Calculated properties

## Ba<sub>2</sub>Pd<sub>4</sub>CuSn<sub>3</sub> (space group P-4m2, tetragonal)
HSE results
mean density of states in a window of roughly ±0.4 eV centred on E<sub>F</sub>: 0.476 states/eV per atom

## Mn2CoFe3 (space group P-3m1)
GGA-PBEsol results
mean density of states in a window of roughly ±0.4 eV centred on E<sub>F</sub>: 1.345 states/eV per atom
spin polarization ratio near the Fermi energy: 25.60 %
max. atomic spin moment m<sub>s</sub>: 2.052 μ_B
MCA energy (positive for easy-axis anisotropy): 0.018 meV atom⁻¹
uniaxial magnetocrystalline anisotropy constant K<sub>u</sub> (positive for easy axis): 0.275 MJ/m³
m<sub>L</sub> (most magnetic element): 0.043 μ_B

## HfTa<sub>3</sub>C<sub>2</sub> (space group P-3m1, trigonal)
GGA-PBEsol results
mean density of states in a window of roughly ±0.4 eV centred on E<sub>F</sub>: 0.526 states/eV per atom

## SrRuO<sub>3</sub> (space group I4/mcm, tetragonal), point defect Si<sub>O</sub> (6-fold site), 1 in 24
GGA-PBEsol results
mean density of states in a window of roughly ±0.4 eV centred on E<sub>F</sub>: 0.516 states/eV per atom
spin polarization ratio near the Fermi energy: -14.09 %
net spin magnetization integrated over the cell: 12.81 μ_B
max. atomic spin moment m<sub>s</sub>: 1.101 μ_B

## Ca<sub>2</sub>Pd<sub>9</sub>Bi (space group P4/mmm, tetragonal), point defect Pt<sub>Pd</sub> (site 1 of 4), 1 in 18
HSE results
mean density of states in a window of roughly ±0.4 eV centred on E<sub>F</sub>: 0.362 states/eV per atom

## Hf<sub>2</sub>NbS<sub>3</sub>Te<sub>3</sub> (space group P3m1, trigonal)
optB86b-vdW results
mean density of states in a window of roughly ±0.4 eV centred on E<sub>F</sub>: 0.437 states/eV per atom

## TaWMoP<sub>3</sub> (space group P-6m2, hexagonal)
r²SCAN+SOC results
mean density of states in a window of roughly ±0.4 eV centred on E<sub>F</sub>: 0.411 states/eV per atom

## VNi12Sb3 (space group P4/mmm), Al substituting for Ni (site 5 of 5), 8.33% Al
r²SCAN results
mean density of states in a window of roughly ±0.4 eV centred on E<sub>F</sub>: 0.734 states/eV per atom

## Ba2AlTe4 (space group P21/m), I substituting for Te (site 1 of 3), 1 in 16
DFT-LDA results
remark: doubtful
mean density of states in a window of roughly ±0.4 eV centred on E<sub>F</sub>: 0.123 states/eV per atom

## Y<sub>2</sub>IrNi (space group Fm-3m, cubic)
r²SCAN+rVV10 results
mean density of states in a window of roughly ±0.4 eV centred on E<sub>F</sub>: 0.520 states/eV per atom

## HfCoSi (space group P4/nmm, tetragonal), neutral point defect Si<sub>Co</sub>, 24-atom cell
r²SCAN+rVV10 results
mean density of states in a window of roughly ±0.4 eV centred on E<sub>F</sub>: 0.510 states/eV per atom

## Ti<sub>3</sub>Pt (space group Pm-3n, cubic), point defect Ga<sub>Ti</sub>, 1 in 24
MS1 results
mean density of states in a window of roughly ±0.4 eV centred on E<sub>F</sub>: 1.097 states/eV per atom

## Ta<sub>2</sub>W<sub>3</sub>S<sub>9</sub>Se (space group R3m, rhombohedral), neutral point defect V<sub>W</sub> (site 3 of 3), 45-atom cell
rVV10 results
mean density of states in a window of roughly ±0.4 eV centred on E<sub>F</sub>: 0.357 states/eV per atom

## ScZrNi2 (space group Fm-3m)
WC results
mean density of states in a window of roughly ±0.4 eV centred on E<sub>F</sub>: 0.925 states/eV per atom

## Co2N (space group Pbcn), neutral N vacancy, 24-atom cell
GGA-PBEsol results
mean density of states in a window of roughly ±0.4 eV centred on E<sub>F</sub>: 1.121 states/eV per atom
spin polarization ratio near the Fermi energy: -28.17 %
net spin magnetization integrated over the cell: 5.849 μ_B
max. atomic spin moment m<sub>s</sub>: 0.933 μ_B

## SrPt<sub>2</sub>CuSi<sub>2</sub> (space group P-3m1, trigonal), point defect Pb<sub>Si</sub>, 1 in 8
HISS results
mean density of states in a window of roughly ±0.4 eV centred on E<sub>F</sub>: 0.241 states/eV per atom

## CaIr<sub>2</sub>SiGe (space group I4mm, tetragonal)
MS1 results
mean density of states in a window of roughly ±0.4 eV centred on E<sub>F</sub>: 0.288 states/eV per atom

## ZrNbSb (space group Pnma), neutral Zr vacancy, 24-atom cell
r²SCAN+D3(BJ)-ATM+SOC results
mean density of states in a window of roughly ±0.4 eV centred on E<sub>F</sub>: 0.432 states/eV per atom

## PtAl<sub>4</sub>Si (space group R-3m, rhombohedral), neutral point defect V<sub>Pt</sub>, 24-atom cell
r²SCAN+SOC results
mean density of states in a window of roughly ±0.4 eV centred on E<sub>F</sub>: 0.291 states/eV per atom

## Zr<sub>5</sub>Pb<sub>3</sub> (space group P6<sub>3</sub>/mcm, hexagonal), point defect Hf<sub>Zr</sub> (8-fold site), 1 in 20
HSE results
mean density of states in a window of roughly ±0.4 eV centred on E<sub>F</sub>: 0.472 states/eV per atom

## Ca2Cu3ZnGe4 (space group P-4m2), neutral Ca-on-Cu antisite (4-fold site), 30-atom cell
DFT-LDA results
mean density of states in a window of roughly ±0.4 eV centred on E<sub>F</sub>: 0.327 states/eV per atom

## CoNi3GeSi3 (space group R3)
HISS results
mean density of states in a window of roughly ±0.4 eV centred on E<sub>F</sub>: 0.189 states/eV per atom

## Ba<sub>3</sub>CaAu (space group Pm-3m, cubic), neutral point defect V<sub>Ca</sub>, 35-atom cell
r²SCAN results
mean density of states in a window of roughly ±0.4 eV centred on E<sub>F</sub>: 1.228 states/eV per atom

## Cs<sub>2</sub>ZnF<sub>5</sub> (space group P4/mmm, tetragonal)
TASK results
mean density of states in a window of roughly ±0.4 eV centred on E<sub>F</sub>: 0.502 states/eV per atom

## HfPt<sub>2</sub>Ni (space group P4/mmm, tetragonal), point defect Au<sub>Ni</sub>, 12.5% Au
HSE results
mean density of states in a window of roughly ±0.4 eV centred on E<sub>F</sub>: 0.311 states/eV per atom

## Au3Ag3Ga (space group P63/m), Ge substituting for Ga, 1 in 4
r²SCAN results
mean density of states in a window of roughly ±0.4 eV centred on E<sub>F</sub>: 0.277 states/eV per atom

## Fe<sub>3</sub>Ge (space group Pm-3m, cubic)
HSE results
mean density of states in a window of roughly ±0.4 eV centred on E<sub>F</sub>: 0.386 states/eV per atom
max. atomic spin moment m<sub>s</sub>: 3.018 μ_B
expt.: ordered moment 2.2 μB (for Fe, magnetization and Mossbauer spectroscopy)

## Ti<sub>3</sub>Nb<sub>3</sub>Ir<sub>2</sub> (space group R32, rhombohedral), neutral point defect V<sub>Nb</sub>, 32-atom cell
GGA-PBEsol results
mean density of states in a window of roughly ±0.4 eV centred on E<sub>F</sub>: 0.916 states/eV per atom

## ZrTa<sub>2</sub>Nb<sub>3</sub> (space group P4/mmm, tetragonal), neutral point defect N<sub>i</sub>, 24-atom cell
optB88-vdW results
mean density of states in a window of roughly ±0.4 eV centred on E<sub>F</sub>: 1.286 states/eV per atom

## Hf<sub>6</sub>ZrC<sub>3</sub>N<sub>4</sub> (space group C2/m, monoclinic), neutral point defect V<sub>N</sub> (next to 3 Hf and 3 Zr), 42-atom cell
r²SCAN results
mean density of states in a window of roughly ±0.4 eV centred on E<sub>F</sub>: 0.217 states/eV per atom

## Ir<sub>2</sub>Si (space group Pnma, orthorhombic), point defect Sb<sub>Ir</sub> (site 1 of 2), 1 in 16
r²SCAN results
mean density of states in a window of roughly ±0.4 eV centred on E<sub>F</sub>: 0.447 states/eV per atom

## Hf<sub>3</sub>Cu<sub>4</sub>Si<sub>4</sub> (space group C2/m, monoclinic), neutral point defect Cu<sub>Hf</sub> (6-fold site), 33-atom cell
HSE results
mean density of states in a window of roughly ±0.4 eV centred on E<sub>F</sub>: 0.263 states/eV per atom